First-principles data

[GGA-PBE] 10H-zinc monosulfide, uniaxial strain ∥ [0001]: +4.5%, transverse dimensions constant: calculated band gap = 1.73 eV; vs measured: unstrained ZnS (β, zincblende, F-43m): band gap 3.84 eV
[GGA-PBEsol] InAlAsSb [R3m], +4.5% shear strain between [0001] and [11-20]: calculated band gap = 0.00 eV
[rev-vdW-DF2] Ge2SSe [P21/m]: calculated band gap = 0.92 eV; vs measured: Ge2SSe (alloy, Pnma): band gap 1.28 eV (optical absorption)
[LAK] orthorhombic ordered Si0.5Ge0.5 [Imm2, #44]: calculated band gap = 0.99 eV; vs measured: Si0.5Ge0.5 (alloy, amorphous): optical gap 1.43 eV (film, hydrogenated a-Si,Ge:H, about 50 at.% Ge, magnetron sputtered, Tauc plot)
[GGA-PBE] rutile TiO2 [P42/mnm]: calculated band gap = 1.77 eV; vs measured: band gap 3.05 eV (rutile, 298 K)
[LDA] WNbSe3Te [P3m1], +3% biaxial strain in the (0001) plane: calculated band gap = 0.00 eV
[HSE06@PBE] BiSbO4 [Cmmm], -1.6% biaxial strain in the (001) plane: calculated band gap = 1.79 eV
[PBE0@PBE] monoclinic Sn2GeSiO8 [C2, #5], -1.5% (001) biaxial strain: calculated band gap = 5.15 eV
[GGA-PBE] θ-TaN [P-6m2], -1.2% biaxial strain in the (0001) plane: calculated band gap = 0.00 eV; vs measured: unstrained TaN (ε, hexagonal, P-62m): band gap 0 eV (a metal, no gap)
[r²SCAN+SOC] rhombohedral TaNb6N7 [R-3, #148]: calculated band gap = 0.00 eV
[HSE06@PBE] HfZrO4 [P-4m2], +1% biaxial strain in the (001) plane: calculated band gap = 6.11 eV
[HSE06@PBE] monoclinic ordered Hf0.75Zr0.25S2 [P2/m, #10]: calculated band gap = 1.69 eV